Computed values

K5AuBi2 (space group R-3m) / DFT (PBEsol) (remark: doubtful) / harmonic mean of the directional hole effective masses 0.672 mₑ
SnHg3S4 (space group P-43m), +2% biaxial strain in the (001) plane / r²SCAN+SOC (remark: doubtful) / harmonic mean of the directional hole effective masses 1.096 mₑ
C5FeS5 (space group C2/c), at 2 GPa / rVV10 / harmonic mean of the directional hole effective masses 1.740 mₑ
AgGa2PSe2 (space group I-4m2) / DFT (PBEsol) (remark: doubtful: the gap is so narrow that the bands may be inverted) / harmonic mean of the directional hole effective masses 0.102 mₑ
Li4HF3 (space group Pm-3m), +1.5% uniaxial strain along [111], other dimensions held / HLE17 (remark: doubtful: the differences between the cells may be largely numerical noise or rounding) / harmonic mean of the directional hole effective masses 3.212 mₑ
CsLiTeBr4Cl2 (space group C2) / GLLB-SC (remark: doubtful) / harmonic mean of the directional hole effective masses 5.614 mₑ
SnMgSSe, freestanding sheet, +2.25% biaxial strain in its plane / WC / harmonic mean of the directional hole effective masses 1.233 mₑ / E_strain 10.23 meV/atom / average in-plane stress (tensile positive) 1.938 N/m
BaLaNO (space group Pca2_1) / AM05 / harmonic mean of the directional hole effective masses 1.620 mₑ
Sn5Ge3O8 (space group P4mm), -0.75% biaxial strain in the (001) plane / r²SCAN+rVV10 (remark: doubtful: the gap is so narrow that the bands may be inverted) / harmonic mean of the directional hole effective masses 2.506 mₑ
C9H7P3 (space group P-1), +2% biaxial strain in the (001) plane / r²SCAN+D3(BJ) / harmonic mean of the directional hole effective masses 2.137 mₑ / E_strain 0.435 meV/atom / avg. in-plane stress (+ = tension) 0.262 GPa
cubic CsPbBr3 (space group Pm-3m), -4.5% uniaxial strain along [001] / DFT (PBEsol) / harmonic mean of the directional hole effective masses 0.112 mₑ / E_strain 15.62 meV/atom / uniaxial normal stress (compression negative) -2.953 GPa; vs experiment: unstrained CsPbBr3 (Pnma): hole mass 0.26 m_e (angle-resolved photoelectron spectroscopy)
YScO3 (space group Pmn2_1) / DFT (r2SCAN) / harmonic mean of the directional hole effective masses 2.295 mₑ